Calculated properties

r2SCAN gives ScMnGe (Pnma, #62) (remark: not the ground state) an electronic density of states near the Fermi level (within about 0.4 eV) of 0.627 states/eV per atom, a spin polarization P close to the Fermi level of -33.92 %, a shear modulus (VRH average) of 66.95 GPa, a VRH Young's modulus of 161.1 GPa, a maximum site-projected spin moment of 3.831 μ_B and an energy relative to the P-62m phase of 3.73 meV per atom.
PBEsol predicts that TaNbSi<sub>2</sub>P<sub>2</sub> (Pm, #6) has an electronic density of states near the Fermi level (within about 0.4 eV) of 0.450 states/eV per atom, a ν<sub>VRH</sub> of 0.316, a v<sub>L</sub> (polycrystal) of 5.793 km/s, a polycrystalline transverse sound velocity of 3.002 km/s and a θ<sub>D</sub> from the mean sound velocity of 395.1 K.
r2SCAN predicts that NiCu<sub>3</sub>Al<sub>8</sub> (C222, #21) (pressurized to 12 GPa) has an electronic density of states near the Fermi level (within about 0.4 eV) of 0.329 states/eV per atom.
r2SCAN gives YSn<sub>3</sub> (I4/mmm, #139) an electronic density of states near the Fermi level (within about 0.4 eV) of 0.433 states/eV per atom.
HSE12s predicts that TiRuSi (Pnma, #62) (+1% strain applied along the [010] axis) (remark: doubtful: the average over energy may be far from the value at the Fermi level itself, and can even change the other way) has an electronic density of states near the Fermi level (within about 0.4 eV) of 0.197 states/eV per atom.
LDA predicts that TaNbO<sub>4</sub> (Pmn2<sub>1</sub>, #31) (pressurized to 5 GPa) has an electronic density of states near the Fermi level (within about 0.4 eV) of 0.422 states/eV per atom.
PBEsol predicts that BeCu<sub>2</sub>PbSe<sub>4</sub> (Ama2, #40) (+4.5% shear deformation between [010] and [001]) has an electronic density of states near the Fermi level (within about 0.4 eV) of 0.416 states/eV per atom, a total energy per atom referenced to zero strain of 3.428 meV per atom and a shear stress τ of 1.033 GPa.
r2SCAN predicts that In<sub>5</sub>GaP<sub>6</sub> (C2/m, #12) has an electronic density of states near the Fermi level (within about 0.4 eV) of 0.313 states/eV per atom.
HISS predicts that V6MnCo (Cmmm) (at 5 GPa) has an electronic density of states near the Fermi level (within about 0.4 eV) of 0.632 states/eV per atom.
HSE06 gives ZrMo<sub>2</sub>S<sub>8</sub> (C2/m, #12) an electronic density of states near the Fermi level (within about 0.4 eV) of 0.065 states/eV per atom.
BEEF-vdW gives Nb<sub>2</sub>Re<sub>2</sub>S<sub>5</sub>Te<sub>3</sub> (P3m1, #156) ((0001)-plane biaxial strain: +2%, cell clamped out of plane) an electronic density of states near the Fermi level (within about 0.4 eV) of 0.801 states/eV per atom, a total energy per atom referenced to zero strain of 6.023 meV per atom and a mean in-plane stress σ<sub>∥</sub> (positive = tensile) of 2.108 GPa.
r2SCAN predicts that Fe<sub>5</sub>Sn<sub>2</sub>Si (Cmmm, #65) (+3% strain applied along the [010] axis) (remark: not the ground state; doubtful: it relaxed to a cell whose proportions differ from the given one's by over 8%) has an electronic density of states near the Fermi level (within about 0.4 eV) of 0.737 states/eV per atom, a spin polarization P close to the Fermi level of -35.66 %, a maximum site-projected spin moment of 2.888 μ_B, a total energy per atom referenced to zero strain of 3.343 meV per atom and a σ<sub>uniaxial</sub> (tensile > 0) of 2.307 GPa.
PBEsol predicts that V<sub>6</sub>WPd (Fmmm, #69) has an electronic density of states near the Fermi level (within about 0.4 eV) of 0.917 states/eV per atom.
r2SCAN predicts that BaTa<sub>4</sub>O<sub>6</sub> (P4/mmm, #123) has an electronic density of states near the Fermi level (within about 0.4 eV) of 0.182 states/eV per atom, a shear modulus (VRH average) of 135.3 GPa, a VRH Young's modulus of 336.9 GPa, a stiffness matrix element C11 of 495.1 GPa, a stiffness matrix element C12 of 107.5 GPa and a stiffness matrix element C13 of 115.6 GPa.
rev-vdW-DF2 gives W<sub>3</sub>VSe<sub>8</sub> (P-6m2, #187) (-0.8% isotropic strain within the (10-10) plane) an electronic density of states near the Fermi level (within about 0.4 eV) of 0.207 states/eV per atom, a spin polarization P close to the Fermi level of -11.06 %, a maximum site-projected spin moment of 0.813 μ_B, a total energy per atom referenced to zero strain of 1.059 meV per atom and a mean in-plane stress σ<sub>∥</sub> (positive = tensile) of -0.966 GPa.
PBEsol predicts that Ti<sub>4</sub>Ir<sub>2</sub>Co<sub>4</sub>NiPtAl<sub>4</sub> (I-42m, #121) has an electronic density of states near the Fermi level (within about 0.4 eV) of 0.649 states/eV per atom, a spin polarization P close to the Fermi level of 12.08 % and a maximum site-projected spin moment of 0.844 μ_B.
PBEsol predicts that CoNi6Cu5 (Immm) has an electronic density of states near the Fermi level (within about 0.4 eV) of 1.181 states/eV per atom, a spin polarization P close to the Fermi level of -45.68 % and a maximum site-projected spin moment of 1.764 μ_B.
PBEsol predicts that Ba<sub>6</sub>ScPbO<sub>2</sub> (I4/mmm, #139) has an electronic density of states near the Fermi level (within about 0.4 eV) of 1.070 states/eV per atom.
r2SCAN predicts that NpGa<sub>3</sub> (P4/mmm, #123) (+2.25% strain applied along the [110] axis) (remark: not the ground state) has an electronic density of states near the Fermi level (within about 0.4 eV) of 0.595 states/eV per atom and a maximum site-projected spin moment of 3.603 μ_B. As measured, unstrained NpGa3 (Pm-3m) has an ordered moment of 1.5 μB (for Np, Mössbauer spectroscopy).
PBEsol gives Na<sub>2</sub>CuSbS<sub>4</sub> (Pmm2, #25) (remark: doubtful: it relaxed to a cell whose proportions differ from the given one's by over 8%) an electronic density of states near the Fermi level (within about 0.4 eV) of 0.538 states/eV per atom, a spin polarization P close to the Fermi level of -15.61 %, a maximum site-projected spin moment of 0.203 μ_B and a relative energy E<sub>rel</sub> (reference: I-42m ordering) of 120.4 meV per atom.
HSE06+D3(BJ) gives Pt<sub>4</sub>S<sub>5</sub>Te<sub>3</sub> (Pm, #6) (+3% shear deformation between [100] and [010]) an electronic density of states near the Fermi level (within about 0.4 eV) of 0.140 states/eV per atom.
r2SCAN gives Sn<sub>2</sub>CrTe<sub>2</sub>F<sub>2</sub> (P-4m2, #115) (+1.5% isotropic strain within the (001) plane) (remark: not the ground state) an electronic density of states near the Fermi level (within about 0.4 eV) of 0.477 states/eV per atom, a maximum site-projected spin moment of 3.821 μ_B, a total energy per atom referenced to zero strain of 2.263 meV per atom and a mean in-plane stress σ<sub>∥</sub> (positive = tensile) of 0.983 GPa.
HSE12s predicts that LaPdZn (Pnma, #62) (-1% strain applied along the [001] axis) has an electronic density of states near the Fermi level (within about 0.4 eV) of 0.549 states/eV per atom.
PBEsol predicts that Ru<sub>12</sub>AlSi<sub>3</sub> (P4/mmm, #123) (keeping the Ni<sub>12</sub>AlSi<sub>3</sub> lattice) has an electronic density of states near the Fermi level (within about 0.4 eV) of 1.049 states/eV per atom.